First-principles data

| crystal | symmetry | expt. | theory | result |
|---|---|---|---|---|
| L12 Pd3Pb | - | a = 4.01 Å (L1_2 (AuCu3 type)) | PBE | a-axis length 4.112 Å |
| rock-salt BaTe | Fm-3m | a = 7 Å (cF8) | r2SCAN | a-axis length 7.065 Å |
| TaCl5 | C2/m | - | HSEsol | a-axis length 19.346 Å; cell length b 18.275 Å; lattice constant c 6.147 Å; unit cell parameter beta 90.64 degrees |
| CdSc2S4 | Fd-3m | a = 10.733 Å (spinel) | PBE+D3 | a-axis length 10.691 Å |
| hexagonal Lu5 Si3 | P63/mcm | a = 8.241 Å (Mn5Si3 type) | rVV10 | a-axis length 8.230 Å; lattice constant c 6.154 Å |
| CaGeO3 perovskite | Pnma | a = 5.27, b = 7.447, c = 5.261 Å (single crystal, 295 K, single-crystal X-ray diffraction, on the paper's own axes) | PBE | a-axis length 5.373 Å; cell length b 7.545 Å; lattice constant c 5.324 Å |
| cubic N1 U1 | Fm-3m | a = 4.88 Å (face-centred cubic) | PBE0 | a-axis length 4.930 Å |
| spinel Sn3N4 | - | a = 9.037 Å (powder, neutron diffraction) | BEEF-vdW | a-axis length 9.161 Å |
| tetragonal Nb5Ge3 | - | a = 10.148, c = 5.152 Å (α, Mo5Si3 type) | MS2 | a-axis length 10.135 Å; lattice constant c 5.106 Å |
| monoclinic Ce1 O4 P1 | P21/c | b = 7.016 Å (diffraction, on the paper's own axes) | HSEsol | a-axis length 6.410 Å; cell length b 6.985 Å; lattice constant c 8.135 Å; unit cell parameter beta 126.13 degrees |
| cubic BAs | - | a = 4.776 Å (zincblende, 298 K) | PBEsol | a-axis length 4.767 Å |
| monoclinic B4 C1 | Cm | - | revPBE+D3 | a-axis length 8.700 Å; cell length b 5.561 Å; lattice constant c 5.010 Å; unit cell parameter beta 118.68 degrees |